Simulation summary

[DFT (PBE)] monoclinic GeLi₄S₆Si in #8: volume = 20.5 Å³ per atom
[DFT (r2SCAN)] tetragonal FeLaSi in #129: volume = 20.1 Å³ per atom
[PBE+D3(BJ)] monoclinic BiSb₂ScSe₃Te₃ in #6: volume = 28.8 Å³ per atom
[rev-vdW-DF2] rhombohedral Bi₂GeTe₄ in #160: volume = 32.6 Å³ per atom; vs experimental value: Bi2GeTe4 (R-3m): volume = 29.61 Å³/atom (diffraction)
[PET-OMat-S (machine-learned potential)] monoclinic CaTe₄Y₂ in #10: volume = 35.0 Å³ per atom
[DFT (PBEsol)] orthorhombic Mg₄O₅Zn in #71: volume = 9.4 Å³ per atom
[DFT-LDA] alpha-PbO2-type O₂Sn: volume = 11.5 Å³ per atom; vs experimental value: O2Sn (P42/mnm): volume = 11.92 Å³/atom (diffraction)
[PET-OMAD-S (machine-learned potential)] TiTaSi4 in C2/m: volume = 14.2 Å³ per atom
[DFT (PBE)] zinc-blende AsIn in #216: volume = 29.7 Å³ per atom; vs experimental value: volume = 27.79 Å³/atom (diffraction)
[Stillinger-Weber (force field)] monoclinic Cd₃Hg₂STe₄ in #8: volume = 31.8 Å³ per atom
[DFT (PBE)] fluorite-type F₂Sr: volume = 16.7 Å³ per atom; vs experimental value: volume = 15.54 Å³/atom (diffraction)
[DFT (PBEsol)] In3AlGa2Sb6 in C2: volume = 31.7 Å³ per atom
[DFT (PBEsol)] rhombohedral SSeZn₂ in #160: volume = 20.8 Å³ per atom
[PET-OMAD-S (machine-learned potential)] monoclinic Ge₅SSeTe₃ in #8: volume = 24.1 Å³ per atom
[DFT (PBE)] rhombohedral CaCl₄Sr in #166: volume = 27.3 Å³ per atom
[PET-OMat-S (machine-learned potential)] tetragonal GeMoSi₃W in #99: volume = 14.0 Å³ per atom